Calculated properties

| crystal | space group | system | theory | remark | average volume per atom [Å3/atom] | measured |
|---|---|---|---|---|---|---|
| CsKRb2Te2 | P-3m1 | - | DFT-r2SCAN | - | 43.3 | - |
| AuSiP2 | P-4m2 | - | r2SCAN-L | - | 19.6 | - |
| Sc2MoB6 | P6/mmm | - | DFT (LDA) | - | 8.9 | - |
| LaPdMnGe2 | I-4m2 | (110) in-plane biaxial strain of +2% | DFT-r2SCAN | - | 20.0 | - |
| ordered AlP0.5Sb0.5 | R-3m | - | DFT-PBEsol | - | 19.3 | - |
| CaPtNiSi2 | I-4m2 | - | PET-OMat-S (machine-learned potential) | - | 16.5 | - |
| K2GeAs2 | Ibam | - | rev-vdW-DF2 | - | 31.3 | volume 30.58 Å³/atom (diffraction) |
| Pt5In | P-62m | +0.8% biaxial strain in the (0001) plane | vdW-DF-cx | - | 16.0 | - |
| orthorhombic ZnAs | - | - | PET-MAD-S 1.6 (machine-learned potential) | - | 19.4 | volume 19.49 Å³/atom (300 K, diffraction) |
| TiAgZn | P-6m2 | - | DFT-r2SCAN | - | 15.9 | - |
| In2Al2P3As | Cmm2 | - | DFT-HSE06 | - | 23.5 | - |
| Ca2La4Pd3Pt3 | I4/mmm | - | PET-OMat-S (machine-learned potential) | - | 24.0 | - |
| MnTlSn | I4mm | - | DFT-r2SCAN | doubtful: it relaxed to a cell whose proportions differ from the given one's by over 8% | 24.0 | - |
| MgB2C2 | Pnnm | - | PET-OMAD-S (machine-learned potential) | - | 9.2 | - |
| CaMgAsBr | P4/nmm | - | MACE-MPA-0 (machine-learned potential) | - | 26.0 | - |
| Mn3FeNi2 | P4/mmm | (110) in-plane biaxial strain of +1.5% | SevenNet-l3i5 (machine-learned potential) | - | 11.7 | - |